Computed values

crystal & space group & system & method & average volume per atom [Å3/atom] & lab value \\
\hline
LaPt2GeSi & Pmm2 & +3% biaxial strain in the (100) plane & DFT-PBE & 20.0 & - \\
open-framework silicon (Si24) & - & - & DFT-PBE & 22.0 & Si (Fd-3m): volume = 20.02 Å³/atom (298 K, diffraction) \\
β-indium monoselenide & P6$_{3}$/mmc & - & PBE+D2 & 28.5 & - \\
WO3 & P-421m & +1% biaxial strain in the (001) plane & DFT-PBE & 14.4 & unstrained WO3 (P21/c): volume = 13.22 Å³/atom (diffraction) \\
SnGaCo$_{2}$ & P4/mmm & - & DFT-PBE & 13.9 & - \\
VTi$_{2}$TaSi$_{4}$ & Pmmm & -1.2% biaxial strain in the (001) plane & DFT-PBE & 14.4 & - \\
In2O3 & Fdd2 & - & PET-MAD-S 1.6+D3(BJ) (machine-learned potential) & 12.1 & In2O3 (R-3c): volume = 12.61 Å³/atom (diffraction) \\
Al2NP & P-3m1 & - & rVV10 & 17.6 & - \\
TaTiCa$_{2}$O$_{6}$ & P4/mmm & - & SevenNet-0 (machine-learned potential) & 12.5 & - \\
Mo$_{3}$WS$_{8}$ & Pmm2 & - & MACE-MPA-0+D3(BJ) (machine-learned potential) & 17.9 & - \\
VTi$_{4}$CN$_{4}$ & Immm & -1.5% biaxial strain in the (001) plane & GFN1-xTB (tight binding) & 8.6 & - \\
GeSi$_{2}$N$_{4}$ & R3m & +2.4% uniaxial strain along [1-100] & DFT-PBE & 9.2 & - \\
Si$_{7}$C$_{6}$Ge & R3m & at 4 GPa & GFN1-xTB (tight binding) & 12.6 & - \\
WGePbO$_{6}$ & P2 & at 2 GPa & DFT-PBEsol & 17.3 & - \\
technetium mononitride (TcN) & P6$_{3}$/mmc & - & optB88-vdW & 9.8 & - \\
NaMnBi & P4/nmm & - & PET-OMat-S (machine-learned potential) & 27.1 & - \\
RbAgI2 & P-3m1 & - & WC & 36.1 & - \\
Ru4GeSi3 & P21 & - & SevenNet-l3i5 (machine-learned potential) & 13.7 & - \\
Li2BiSbS4 & Pmma & at 0.5 GPa & DFT (r2SCAN) & 20.6 & - \\
SnGe$_{9}$ & Imm2 & at 4 GPa & DFT-PBEsol & 22.7 & - \\
Zn$_{6}$Te$_{5}$S & P31m & - & Stillinger-Weber (force field) & 26.8 & - \\
GaIn$_{3}$Cd$_{2}$O$_{8}$ & R-3m & - & DFT-PBE & 13.7 & - \\
SnGe$_{7}$Si$_{4}$ & P3m1 & +3% biaxial strain in the (0001) plane & PET-MAD-S 1.6 (machine-learned potential) & 24.0 & - \\
Zn$_{4}$MnS$_{5}$ & P3m1 & - & MACE-MPA-0+D3(BJ) (machine-learned potential) & 19.8 & - \\
Zr$_{5}$C$_{2}$N$_{3}$ & I4/mmm & - & MACE-MPA-0 (machine-learned potential) & 12.6 & - \\
rocksalt yttrium arsenide & Fm-3m & - & DFT (r2SCAN) & 24.7 & volume = 24.21 Å³/atom (diffraction) \\
B20 cobalt monosilicide & P2$_{1}$3 & -2% biaxial strain in the (001) plane & PW91 & 10.7 & - \\
TiCoCu2 & P4mm & at 1.5 GPa & PET-OMAD-S (machine-learned potential) & 12.0 & - \\
beta-Cu$_{2}$BaS$_{2}$ & - & +2% uniaxial strain along [100] & PET-MAD-S 1.6 (machine-learned potential) & 19.2 & unstrained Cu2BaS2 (Pnma): volume = 19.67 Å³/atom (diffraction) \\
Si3C & R3m & at 15 GPa & DFT-PBE & 12.9 & - \\
TaRuCoAl & P4mm & -0.75% biaxial strain in the (001) plane & DFT-PBEsol & 13.5 & - \\
Nb$_{2}$TiCN$_{2}$ & P3m1 & - & PET-OMAD-S (machine-learned potential) & 10.3 & - \\